DFT results

| Formula | Symmetry | Case | Functional | Remark | Calculated Eg [eV] | measured |
|---|---|---|---|---|---|---|
| BaFe2S3 (110) | Cmcm | 6.8 Å film | r²SCAN | doubtful | 0.00 | bulk BaFe2S3 (Cmcm): band gap = 0.16 eV (Arrhenius fit of resistivity) |